Calculated properties

formula	symmetry	case	functional	remark	result	measured
hcp Mg	-	+2.25% axial strain along [11-20] at fixed cross-section	DFT-PBEsol	doubtful	strain energy Es 1.040 meV atom⁻¹	-
Al2O3	R3m, rhombohedral	+1.2% [0001] uniaxial strain	HSE06@PBE	-	calculated energy band gap 6.0 eV	unstrained Al2O3 (phase not stated): band gap = 9.0 eV
ordered Ta0.5Nb0.5	P4/nmm, tetragonal	P4/nmm ordering, 50% unlike pairs	revPBE	doubtful: it includes the strain energy of another functional's geometry	energy difference ΔE with respect to the P4/nmm arrangement having 25% dissimilar-atom pairs -3.107 meV atom⁻¹	-
HfCoNiSi2	P42/mmc	-	DFT-PBEsol	-	magnetic moment 0.1 μB/atom	-
Cd6SeTe5	P31m, trigonal	+2.4% equibiaxial strain in (0001)	DFT-PBE	-	relative change in the (0001) interplanar spacing -1.750 %	-
VNbO4	P21	-	DFT-PBEsol	-	minimum distance from Nb to its nearest neighbors 1.983 Å; maximum distance from Nb to its first-shell neighbors 1.996 Å	-
S2Ti	P-3m1, trigonal	+1.5% equibiaxial strain in (0001), other strain components zero	GFN1-xTB (tight binding)	doubtful: it relaxed to a cell whose proportions differ from the given one's by over 8%	N(E) within ~0.2 eV of EF 0.402 states/eV per atom; average electron speed at the Fermi level 0.980 10⁵ m/s; strain energy Es 3.450 meV atom⁻¹; direction-averaged in-plane stress σip (positive for tension) 1.948 GPa	-
Ga4SSeTe2	P3m1, trigonal	-	PBEsol0	-	calculated minimum direct band gap 1.669 eV	-
Ba2O6SnZr	P4/mmm, tetragonal	+1% equibiaxial strain in (001), other strain components zero	PET-OMat-S+D3(BJ) (machine-learned potential)	-	lowest optical phonon frequency at Γ (imaginary shown as negative) 82.90 1/cm	-
ordered Zr0.25Ti0.75N	Imma, orthorhombic	-	DFT-r2SCAN	doubtful: it includes the strain energy of another functional's geometry	E_form -1.9 eV per atom	-
IrNbO8Ru2	Imm2, orthorhombic	pressure: 10 GPa	DFT-PBEsol	-	N(E) within ~0.4 eV of EF 0.453 states/eV per atom	-
O6PbSb2	R3, rhombohedral	-	r²SCAN+rVV10	-	calculated energy band gap 1.7 eV	O6PbSb2 (P-31m): optical gap = 3.54 eV (taking the edge as indirect, at an unstated temperature, by diffuse reflectance, on a powder)
BaHfH6	R-3m	-	DFT-PBE	-	cell volume per atom 9 Å3/atom	-
MoO2	Pnnm	on the lattice of MnO2	DFT-PBEsol	-	calculated energy band gap 0.0 eV	-
Ti2NbCo4Al5	Pm	-	DFT-PBEsol	-	calculated energy band gap 0.0 eV	-
PtY2Zn	P4/mmm, tetragonal	-0.5% equibiaxial strain in (001)	SevenNet-l3i5 (machine-learned potential)	-	cell volume per atom 22 Å3/atom	-